Simulation summary

Formula & Space group & Functional & Volume [Å³ per atom] & lab value \\
\hline
Sr$_6$Ru$_5$O$_{18}$ & R$\bar{3}$ & r2SCAN & 12 & - \\
ordered In$_{0.5}$Al$_{0.5}$Se & I4/mcm & r²SCAN+rVV10 & 25 & - \\
CaMg3Te4 & P-3m1 & r²SCAN+rVV10 & 34 & - \\
ZnAl2S4 & P-3m1 & r²SCAN+D4 & 20 & ZnAl2S4 (Fd-3m): volume = 17.88 Å³/atom (diffraction) \\